{"formula": "BaInTaO5", "case": "(110) film, about 11 Å thick (on the ordered crystal's own axes), with Ca for the outermost Ba", "xc": "DFT-r2SCAN", "ionization energy [eV]": 6.62}
{"formula": "Ga2AsSb", "sg": "Pmn21", "case": "(110) surface, 8.1 Å film", "xc": "EV93", "electron affinity [eV]": 3.61}
{"formula": "tetragonal Nb3Fe", "sg": "#123", "xc": "DFT-PBEsol", "remark": "doubtful", "largest spin moment on one atom [μB]": 0.286}
{"formula": "hexagonal Ta3TeI7", "sg": "#186", "case": "Se_{I} center (site 2 of 3), 1 in 28", "xc": "MS0", "net spin moment of the cell [μB]": 0.991, "largest spin moment on one atom [μB]": 0.277}
{"formula": "Cd2Zn6S5Se3", "sg": "P3m1", "case": "neutral Se-on-S antisite (site 2 of 5), 48-atom cell", "xc": "DFT-HSE06", "mean outward shift of the defect site's first shell of neighbours [Å]": 0.085, "largest shift of a host atom [Å]": 0.091}
{"formula": "HPN2", "sg": "P212121", "xc": "DFT-r2SCAN", "formation energy [eV per atom]": -0.48}
{"formula": "orthorhombic CdZn4S2Se3", "sg": "#44", "case": "(100) facet, 3.9 Å film", "xc": "DFT-HSE06", "theoretical band gap [eV]": 3.33}
{"formula": "orthorhombic BaMgO2", "sg": "#62", "xc": "WC", "theoretical smallest direct gap [eV]": 3.283}
{"formula": "SmOF", "sg": "Pnma", "case": "(001) surface, 6.8 Å film", "xc": "DFT-PBEsol", "surface energy [J/m²]": 0.72}
{"formula": "tetragonal Zr5AlPb2", "sg": "#140", "case": "(101) facet, 12.3 Å film", "xc": "DFT-HSE06", "density of states within about 0.2 eV of the Fermi level [states/eV per atom]": 0.701}
{"formula": "monoclinic Li4SeO5", "sg": "#15", "case": "(001) facet, 15.5 Å film", "xc": "DFT-HSE06", "electron affinity [eV]": 1.77}
{"formula": "WNiAl2", "sg": "Fm-3m", "xc": "DFT-PBEsol", "density of states within about 0.4 eV of the Fermi level [states/eV per atom]": 0.851}
{"formula": "monoclinic ordered PdSe0.5S1.5", "sg": "#4", "case": "Bi_{Se} center, 1 in 4", "xc": "rVV10", "density of states within about 0.4 eV of the Fermi level [states/eV per atom]": 0.313}
{"formula": "monoclinic Ga2SSe2", "sg": "#8", "case": "H_{i}^0 center, 30-atom cell", "xc": "DFT-HSE06", "theoretical widest gap near the Fermi level [eV]": 1.468, "theoretical gap between filled and empty levels [eV]": 0.000}
{"formula": "monoclinic LaTaO4", "case": "Cd_{La} center, 1 in 4", "xc": "DFT-r2SCAN", "net spin moment of the cell [μB]": 1, "largest spin moment on one atom [μB]": 0.526}
{"formula": "WP2", "sg": "C2/m", "xc": "DFT-r2SCAN", "density of states within about 0.2 eV of the Fermi level [states/eV per atom]": 0.269}
{"formula": "Pd2Ge2S4TeSe", "sg": "Cm", "xc": "DFT-HSE06", "electron effective mass [electron masses]": 0.37}
{"formula": "monoclinic TaSn2PtSe8", "sg": "#6", "case": "V_{Se}^0 center (site 6 of 8), 36-atom cell", "xc": "vdW-DF2", "density of states within about 0.4 eV of the Fermi level [states/eV per atom]": 0.236}
{"formula": "monoclinic MgHg2SeTe2", "sg": "#8", "case": "(010) facet, 6.8 Å film", "xc": "DFT-PBEsol", "theoretical band gap [eV]": 1.29}
{"formula": "monoclinic MgIrO4", "sg": "#14", "case": "(001) facet, 10.0 Å film", "xc": "DFT-r2SCAN", "mean distance to the nearest neighbour [Å]": 1.901, "distance between the film's outermost nuclei [Å]": 9.255, "shortest distance between two atoms [Å]": 1.796}
{"formula": "YSi2", "case": "(10-11) surface slab, about 8 Å thick, with Ga for the outermost Si", "xc": "HISS", "work function [eV]": 4.18}
{"formula": "monoclinic MgCdZn6O8", "sg": "#6", "case": "N_{O} center (site 5 of 8), 1 in 16", "xc": "SevenNet-l3i5 (machine-learned potential)", "substitution energy [eV]": 4.35}
{"formula": "rhombohedral TaS2H", "sg": "#160", "case": "I_{S} center (site 1 of 2), 1 in 14", "xc": "PET-OMat-S (machine-learned potential)", "remark": "doubtful: it includes the strain energy of another functional's geometry", "substitution energy [eV]": 0.71}
{"formula": "Ni4S", "case": "(001) surface slab, about 10 Å thick, with Pd for the outermost Ni", "xc": "DFT-PBEsol", "work function [eV]": 4.61}
{"formula": "Cd5SSe3Te", "sg": "R3m", "xc": "PET-MAD-S 1.6 (machine-learned potential)", "lowest optical phonon at the zone centre (negative if imaginary) [cm⁻¹]": 23.93}
{"formula": "α-NiMoO4", "xc": "DFT-HSE06", "theoretical widest gap near the Fermi level [eV]": 4.182, "theoretical gap between filled and empty levels [eV]": 4.182, "largest spin moment on one atom [μB]": 1.744, "measured": "band gap = 2.2 eV, ordered moment = 1.45 μB (for Ni, 1.5 K, neutron powder diffraction)"}
{"formula": "rhombohedral BaCaBiBr", "sg": "#166", "case": "Br_{Bi}^0 center, 32-atom cell", "xc": "DFT-PBEsol", "remark": "doubtful: the moment doesn't fit the electron count, so bands are partly filled on this k-mesh", "net spin moment of the cell [μB]": 1.556, "largest spin moment on one atom [μB]": 0.063}
{"formula": "tetragonal MnAl", "sg": "#141", "case": "(101) facet, 13.2 Å film", "xc": "PET-OMat-S (machine-learned potential)", "surface energy [J/m²]": 2.09}
{"formula": "zinc-blende MgSe", "case": "W_{Mg} center, 1 in 27", "xc": "PET-OMat-S (machine-learned potential)", "substitution energy [eV]": 5.76}
{"formula": "tetragonal Li2BaSiTe4", "sg": "#121", "case": "(100) facet, 3.7 Å film", "xc": "DFT (LDA)", "remark": "doubtful: it includes the strain energy of another functional's geometry", "surface energy [J/m²]": 0.41}
{"formula": "monoclinic V3Sn5Ge", "sg": "#5", "xc": "DFT-r2SCAN", "density [g/cm³]": 7.995, "mean distance to the nearest neighbour [Å]": 2.796, "lattice constant a [Å]": 5.203, "lattice constant b [Å]": 8.989, "lattice constant c [Å]": 7.274, "β of the conventional cell [°]": 90.24}
{"formula": "triclinic Co4Se4BrCl3", "sg": "#1", "xc": "rVV10", "remark": "doubtful: it relaxed to a cell whose proportions differ from the given one's by over 8%", "electron effective mass [electron masses]": 0.65}